First-principles data

- Sn2GeSi9 (space group P1), neutral germanium-on-silicon antisite (site 6 of 9), 24-atom cell, from the pure elements: PBEsol energy of formation 0.0 eV
- Ag3Br2Cl2 (space group P-1): r²SCAN+SOC (remark: doubtful: it includes the strain energy of another functional's geometry) heat of formation -0.6 eV/atom
- HfZr2B6 (space group P6/mmm): r²SCAN+D3(BJ)-ATM average DOS within approximately ±0.4 eV of the Fermi level 0.093 states/eV per atom
- hexagonal WSi2 (space group P6222), molybdenum incorporated on the silicon sublattice, 1 in 18: r²SCAN+D3(BJ)-ATM substitutional energy 2.6 eV
- Ta2NbGa2 (space group P4/mbm), (1 0 0) facet, 13.7 Å film: PBEsol average DOS within approximately ±0.2 eV of the Fermi level 0.599 states/eV per atom
- TaPt2Se3Te3 (space group Cm), (0 1 0) facet, 7.7 Å film: SOGGA ionization potential 5.0 eV
- GaSi3C3N (space group Pm): PET-OMAD-S (machine-learned potential) ΘD (elastic) 936.2 K
- Sr2MgRh4As3 (space group C222), tin incorporated on the arsenic sublattice (4-fold site), 1 in 9: r²SCAN+SOC average DOS within approximately ±0.4 eV of the Fermi level 0.457 states/eV per atom
- InBP2 (space group P3m1), (11-20) facet, 5.4 Å film: r2SCAN E_vac − E_CBM 4.7 eV
- ZrSn3S7Se (space group P1), neutral native selenium interstitial, 24-atom cell: SCAN+rVV10 computed E_LUMO − E_HOMO 0.142 eV
- Ba2CN2I2 (space group C2/m), (0 1 0) facet, 9.5 Å film: HSE06 surface energy σ 0.2 J m-2
- NaTlCdTe2 (space group C2/m), neutral lithium in an interstitial position, 30-atom cell: WC computed largest gap near EF 0.932 eV, computed E_LUMO − E_HOMO 0.000 eV
- ScAgTe2 (space group P-421m), (1 0 1) facet, 15.1 Å film: HSE06 mean nearest-neighbour (NN) spacing 2.798 Å, film thickness measured between the outermost atomic centers 13.99 Å, minimum distance between any two atoms 2.720 Å
- Nb5Ga4 (space group P63/mcm): r2SCAN a 7.958 Å, lattice parameter c 5.437 Å; vs lab value: a = 7.962, c = 5.441 Å (diffraction)
- FeCo3Pt (space group P21/m): EAM (force field) incompressibility 178 GPa
- Fe2Co3, (0001) slab, about 8 Å thick ({111} on the underlying cubic axes), with Mn for the outermost Co: PBEsol+SOC vacuum work function 3.8 eV